BaCu4S3 (Cmcm): theory against experiment

### Volume
| source | value | notes |
|---|---|---|
| expt. | 18.24 Å³/atom | diffraction |
| GGA-PBE | 18.3 Å³/atom | calculated |
| r²SCAN | 17.95 Å³/atom | calculated |
| r2SCAN+rVV10 | 17.63 Å³/atom | calculated |